crystal; space group; system; theory; result; measured
GeSi3; P-4m2, #115; -; DFT-LDA; "shear modulus (Hill average) 60.80 GPa; Young's modulus (Hill average) 149.0 GPa; elastic constant C11 179.7 GPa; elastic constant C12 32.18 GPa; elastic constant C13 59.94 GPa"; -
YAlO3; Imma, #74; -; DFT (PBEsol); "lowest optical phonon at the zone centre (negative if imaginary) 118.5 cm⁻¹; mean electronic relative permittivity 4.258; long-wavelength refractive index (mean over directions) 2.064"; "YAlO3 (Pnma): refractive index 1.97 (mean index); YAlO3 (orthorhombic distorted perovskite (Pbnm), Pnma): electronic permittivity 3.625 (single crystal, along b, 300 K, spectroscopic ellipsometry)"
ZrSnS4; P-3m1, #164; -; PBE+D3(BJ); "density 4.231 g/cm³; mean distance to the nearest neighbour 2.569 Å; lattice constant a 3.650 Å; lattice constant c 11.50 Å; mean distance from the S site to its 3 nearest neighbours 2.569 Å"; -
Li2AgAl3O6; C2/m, #12; ε_biax = -0.8% in the (001) plane; DFT (PBE); "lattice constant a 10.57 Å; lattice constant b 2.851 Å; lattice constant c 8.607 Å; density 4.399 g/cm³; mean distance to the nearest neighbour 1.997 Å; shortest distance from Al to its first shell of neighbours 1.881 Å"; -
SrGaAl2As; P3m1, #156; -; r2SCAN meta-GGA; energy of formation -0.51 eV/atom; -
SrTiO3; Amm2, #38; -; DFT (PBE); volume 12.3 Å³/atom; SrTiO3 (Pm-3m): volume 11.85 Å³/atom (diffraction)
InAlN2; P3m1, #156; -; MACE-MPA-0 (machine-learned potential); "elastic constant C44 53.35 GPa; Poisson's ratio (Hill average) 0.303; Vickers hardness (empirical estimate) 9.998 GPa; longitudinal speed of sound in a polycrystal 6.625 km/s; transverse speed of sound in a polycrystal 3.523 km/s; elastic Debye temperature 495.7 K"; -
sinoite (Si2N2O); -; -; SCAN; calculated band gap 5.54 eV; -